First-principles data

crystal; symmetry; system; theory; remark; result; expt.
Co₂Ge; P6̄2m, #189; -; r2SCAN; -; "density 9.060 g cm⁻³; mean nearest-neighbor separation 2.401 Å; a-axis length 6.688 Å; c-axis length 2.704 Å; average first-shell bond length around the Co site 2.577 Å"; Co2Ge (hexagonal, P63/mmc): density 8.91 g/cm³
CBr₄; I4̄2m, #121; at 1 GPa; HSE06+D3; -; relative volume change -13.98 %; -
AcCuF6; R-3m; -; SevenNet-l3i5+D3(BJ) (machine-learned potential); "not the ground state; without LO-TO splitting"; highest-frequency Γ mode without LO–TO splitting 491 cm^-1; -
LuCoGa5; P4/mmm; -; r2SCAN; -; atomic volume 16.4 Å^3/atom; -
V3Te2Se4; Cm; +2% uniaxial strain along [010]; rev-vdW-DF2; -; calculated bandgap 0.00 eV; -
PbO; P6₃mc, #186; -; LDA; -; calculated bandgap 1.44 eV; PbO (litharge (α, tetragonal), P4/nmm): band gap 1.9 eV
Al₂TeO₆; P3̄1m, #162; -; PET-OMat-S+D3(BJ) (machine-learned potential); without LO-TO splitting; highest-frequency Γ mode without LO–TO splitting 739 cm^-1; -
BaZnGa₂Al; I4̄m2, #119; -; PBEsol; -; atomic volume 21.4 Å^3/atom; -
Ge₄Sn₄S₂Te₅Se; P2/m, #10; -; PET-OMat-S (machine-learned potential); -; "VRH shear modulus G 23.76 GPa; Hill-averaged Young's modulus 60.88 GPa; isotropic Poisson ratio (VRH) 0.281; vL (polycrystal) 3.641 km/s; aggregate shear-wave velocity VS 2.010 km/s; ΘD (elastic) 221.5 K"; -
CsRbCa₂As₂; P4mm, #99; -; PBEsol; -; electron effective mass 0.22 m₀; -
Al₃IrO; R3̄c, #167; -; r2SCAN; -; "density 7.577 g cm⁻³; mean nearest-neighbor separation 2.139 Å; a-axis length 5.886 Å; c-axis length 12.67 Å; avg. NN distance at the Al site (2 neighbors) 2.055 Å"; -
Cs₃InF₄; R3m, #160; -; PBEsol; -; electron effective mass 0.62 m₀; -
Ba₂UMnS₆; Fm3̄m, #225; -; HISS; -; calculated bandgap 1.23 eV; -
V₇Ni; I4/mmm, #139; -; r2SCAN+rVV10; -; calculated bandgap 0.00 eV; -
Cu₂O; Pn3̄m, #224; under +6.75% shear between [110] and [001]; PET-OMAD-S (machine-learned potential); -; "E(ε) − E(0) -0.415 meV per atom; shearing stress 0.044 GPa"; -
Sn3Bi2Se6; P-31m; -; r2SCAN-L; doubtful: the cell's symmetry or starting geometry may have kept it from a lower structure; average DOS within approximately ±0.4 eV of the Fermi level 0.098 states/eV per atom; -
Cu₂ZnSnS₄; Ama2, #40; +0.8% strain applied along the [100] axis; PET-OMat-S (machine-learned potential); -; "E(ε) − E(0) 0.240 meV per atom; applied uniaxial stress (σ > 0 for tension) 0.473 GPa"; -
tetragonal Ni₃P; -; -1.2% strain applied along the [001] axis; MACE-MPA-0 (machine-learned potential); -; atomic volume 10.9 Å^3/atom; unstrained Ni3P (I-4): volume 10.98 Å³/atom (diffraction)
CoTa; Pm3̄m, #221; -; r2SCAN; not the ground state; atomic volume 14.5 Å^3/atom; -
4H-ZnS; -; ε = +2% along [0001], all other strain components zero; HSE06@PBE; -; calculated bandgap 3.27 eV; unstrained ZnS (4H, P63mc): band gap 3.85 eV
Mo2IrCu2Pt3; Pmm2; -; r2SCAN; -; compression modulus 261 GPa; -
DyRu₂BP; Cmcm, #63; -; r2SCAN; -; "average DOS within approximately ±0.2 eV of the Fermi level 0.843 states/eV per atom; spin polarization around the Fermi energy -47.13 %; maximum site-projected spin moment 4.829 μB"; -
MnGe; P6/mmm, #191; -; AM05; -; total magnetic moment per atom 0.96 μ_B/atom; MnGe (cubic B20 (FeSi type), P213): saturation moment per atom 1 μB (ceramic, high-field magnetisation)
MnFeNi₆; P4/mmm, #123; -; MEAM (force field); without LO-TO splitting; highest-frequency Γ mode without LO–TO splitting 313 cm^-1; -